Compound  Space group  System  Functional  Result  measured
MgCd4O5  R3m  -  MACE-MPA-0 (machine-learned potential)  c44 16.26 GPa; isotropic Poisson ratio (VRH) 0.395; v_L (polycrystal) 4.564 km/s; transverse elastic wave velocity in the polycrystal 1.902 km/s; Debye temperature Θ_D from the average sound velocity 254.0 K  -
Fe6CuNi  P4/mmm, No. 123  -  MACE-MPA-0 (machine-learned potential)  c44 120.9 GPa  -
Li6ZnS4  P6_3mc, No. 186  -  PET-OMAD-S (machine-learned potential)  c44 14.54 GPa; isotropic Poisson ratio (VRH) 0.353; v_L (polycrystal) 5.025 km/s; transverse elastic wave velocity in the polycrystal 2.394 km/s; Debye temperature Θ_D from the average sound velocity 319.6 K  -
KYF4  R-3m  -  PET-MAD-S 1.6 (machine-learned potential)  c44 28.56 GPa  -
Y2AlN3  P-3m1, No. 164  -  PET-OMat-S (machine-learned potential)  c44 94.43 GPa  -
MoCr3Si4  R3, No. 146  -  MACE-MPA-0 (machine-learned potential)  c44 111.4 GPa; isotropic Poisson ratio (VRH) 0.260; v_L (polycrystal) 7.524 km/s; transverse elastic wave velocity in the polycrystal 4.284 km/s; Debye temperature Θ_D from the average sound velocity 599.6 K  -
rock-salt VC  Fm-3m, No. 225  -  DFT (LDA)  c44 199.0 GPa; isotropic Poisson ratio (VRH) 0.222; v_L (polycrystal) 10.34 km/s; transverse elastic wave velocity in the polycrystal 6.186 km/s; Debye temperature Θ_D from the average sound velocity 993.6 K  Poisson's ratio 0.22 (298 K)
Hg2SSe  P3m1, No. 156  -  MACE-MPA-0 (machine-learned potential)  c44 10.98 GPa; isotropic Poisson ratio (VRH) 0.362; v_L (polycrystal) 2.858 km/s; transverse elastic wave velocity in the polycrystal 1.327 km/s; Debye temperature Θ_D from the average sound velocity 144.7 K  -
fcc Cu  -  -  PBE+SOC  c44 86.42 GPa; isotropic Poisson ratio (VRH) 0.335; v_L (polycrystal) 4.954 km/s; transverse elastic wave velocity in the polycrystal 2.469 km/s; Debye temperature Θ_D from the average sound velocity 361.9 K  C44 75 GPa (cubic, single crystal, 298 K), Poisson's ratio 0.34 (polycrystal, 295 K), longitudinal speed of sound 4560 m/s, transverse speed of sound 2.27 km/s (approximate), Debye temperature 343 K (fcc)
bcc W  -  -  WC  c44 148.5 GPa; isotropic Poisson ratio (VRH) 0.294; v_L (polycrystal) 5.226 km/s; transverse elastic wave velocity in the polycrystal 2.824 km/s; Debye temperature Θ_D from the average sound velocity 373.9 K  C44 160 GPa (bcc), Poisson's ratio 0.28 (bcc), longitudinal speed of sound 5.18 km/s (ultrasonic), transverse speed of sound 2.89 km/s (ultrasonic), Debye temperature 310 K (3-layer polytype, calorimetric, Debye curve fitted where Cm = half of 3R)
Au4GaAl7  R3m, No. 160  -  MACE-MPA-0 (machine-learned potential)  c44 36.87 GPa  -
Co3PtSi4  R3, No. 146  -  PET-OMat-S (machine-learned potential)  c44 70.67 GPa  -
SI2  P4_2/mnm, No. 136  on the lattice of SeI2  MACE-MPA-0+D3(BJ) (machine-learned potential)  c44 2.18 GPa; isotropic Poisson ratio (VRH) 0.242  -
fluorite-type PtSn2  -  -  DFT-PBEsol  c44 23.62 GPa; isotropic Poisson ratio (VRH) 0.384; v_L (polycrystal) 3.662 km/s; transverse elastic wave velocity in the polycrystal 1.588 km/s; Debye temperature Θ_D from the average sound velocity 189.5 K  -
Cd3SSeTe  P3m1  on the lattice of Hg3SSeTe  DFT-PBE  c44 12.99 GPa; isotropic Poisson ratio (VRH) 0.327; v_L (polycrystal) 3.353 km/s; transverse elastic wave velocity in the polycrystal 1.700 km/s; Debye temperature Θ_D from the average sound velocity 179.6 K  -
wurtzite InN  P6_3mc, No. 186  -  GFN1-xTB (tight binding)  c44 22.85 GPa; isotropic Poisson ratio (VRH) 0.335; empirical Vickers hardness estimate 4.311 GPa; v_L (polycrystal) 4.325 km/s; transverse elastic wave velocity in the polycrystal 2.156 km/s; Debye temperature Θ_D from the average sound velocity 277.9 K  Vickers hardness 11.2 GPa, Debye temperature 660 K (wurtzite, calorimetric, calorimetry); InN (P63mc): C44 55 GPa (film, grazing-incidence inelastic x-ray scattering)
TiNbRu2  P4/mmm, No. 123  -  PET-OMat-S (machine-learned potential)  c44 83.64 GPa  -
CaMgFe4O8  R3m, No. 160  -  PET-OMat-S (machine-learned potential)  c44 63.14 GPa; isotropic Poisson ratio (VRH) 0.293; v_L (polycrystal) 7.460 km/s; transverse elastic wave velocity in the polycrystal 4.036 km/s; Debye temperature Θ_D from the average sound velocity 589.1 K  -
NbRh  P4/mmm  -  MACE-MPA-0 (machine-learned potential)  c44 79.45 GPa; isotropic Poisson ratio (VRH) 0.344; v_L (polycrystal) 5.538 km/s; transverse elastic wave velocity in the polycrystal 2.699 km/s; Debye temperature Θ_D from the average sound velocity 358.1 K  -
ScGaN2  P3m1  on the lattice of ScAlN2  PET-MAD-S 1.6 (machine-learned potential)  c44 55.11 GPa  -
NbGeO4  I-4m2, No. 119  -  PET-OMAD-S (machine-learned potential)  c44 34.26 GPa; isotropic Poisson ratio (VRH) 0.346; v_L (polycrystal) 6.286 km/s; transverse elastic wave velocity in the polycrystal 3.052 km/s; Debye temperature Θ_D from the average sound velocity 443.1 K  -
Co  Fm-3m, No. 225  -  DFT-PBEsol  c44 162.7 GPa; highest spin moment of any atom 1.612 μB; transverse elastic wave velocity in the polycrystal 3.474 km/s; Debye temperature Θ_D from the average sound velocity 529.3 K  C44 92 GPa (298 K), Debye temperature 410 K (cubic); Co (P63/mmc): transverse speed of sound 3.1 km/s (293 K); Co (cubic close-packed (fcc), nanocrystalline, Fm-3m): ordered moment 1.8 μB (film, 21.6 nm, for Co, 300 K, SQUID magnetometry)
Ga3P2As  I-4m2, No. 119  on the lattice of In3P2As  PET-OMAD-S (machine-learned potential)  c44 36.37 GPa; isotropic Poisson ratio (VRH) 0.024; v_L (polycrystal) 4.299 km/s; transverse elastic wave velocity in the polycrystal 3.002 km/s; Debye temperature Θ_D from the average sound velocity 326.4 K  -
EuZn2PAs  P3m1  -  MACE-MPA-0 (machine-learned potential)  c44 28.31 GPa; isotropic Poisson ratio (VRH) 0.278; v_L (polycrystal) 4.138 km/s; transverse elastic wave velocity in the polycrystal 2.294 km/s; Debye temperature Θ_D from the average sound velocity 276.0 K  -